According to optB86b-vdW, selenium tetrachloride (C2/c, #15) has a cell parameter a of 16.266 Å, a lattice parameter b of 9.996 Å, a c-axis lattice parameter of 14.584 Å and an angle between the a and c axes of 116.73 deg.

At the r2SCAN+D3 level, sulvanite copper niobium sulfide (P-43m, #215) shows a mean atomic volume of 20 A^3/atom. In the lab, Cu3NbS4 (P-43m) shows a volume of 20.80 Å³/atom (294 K, diffraction).

At the optB88-vdW level, chalcopyrite silver gallium sulfide (I-42d, #122) shows a computed E_gap of 0.9 eV. Experiment gives AgGaS2 (I-42d) a band gap of 2.73 eV (direct).

At the rVV10 level, magnesium oxide shows a speed of sound for longitudinal waves of 9.48 km s⁻¹, a transverse acoustic velocity of 5.87 km s⁻¹ and a Debye temperature θD of 902 K. When MgO (Fm-3m) is measured, the longitudinal speed of sound is 9.68 km/s (periclase, 298 K, isotropic average from elastic moduli), the transverse speed of sound is 5.997 km/s (periclase, polycrystal, 298 K, ultrasonic interferometry) and the Debye temperature is 950 K (from elastic constants, approximate value).